DFT results

HSE06 run on B11 TiAu in P4/nmm, (100) surface, 9.9 Å film finished: calculated band gap = 0.00 eV
PBEsol run on HfCrRuAl intermetallic in F-43m, neutral aluminum vacancy (VAl), 32-atom simulation cell, with respect to the elemental phases finished: energy of formation = 4.82 eV
r²SCAN+rVV10 run on Cu2NiSiO5 in C2/m finished: calculated widest gap in the density of states around EF = 0.581 eV, calculated energy gap between occupied and unoccupied states = 0.581 eV
HSE06 run on SrZn2 intermetallic in P6/mmm, gallium-for-zinc substitution (GaZn), 1 of 24 replaced finished: density of states N(E) averaged over approximately EF ± 0.4 eV = 0.595 states/eV per atom
HISS run on (001) LiPoO2Br surface in P21/m, 7.2 Å slab finished: calculated band gap = 3.14 eV
HSE06 run on niobium platinum germanide (NbPtGe) in Pnma, (001) slab, 15.0 Å slab finished: calculated band gap = 0.00 eV [expt.: bulk NbPtGe (Pnma): band gap 0 eV (metallic, no gap)]
HSE12s run on titanium bismuth gallium nitride (Ti7BiGa4N4) in P-6m2, intermediate defect pair (remark: doubtful: it includes the strain energy of another functional's geometry) finished: pair interaction energy (negative = attractive) = -0.387 eV
MACE-MPA-0 (machine-learned potential) run on MgY5Sc4 intermetallic in P4/mmm finished: K0 = 42 GPa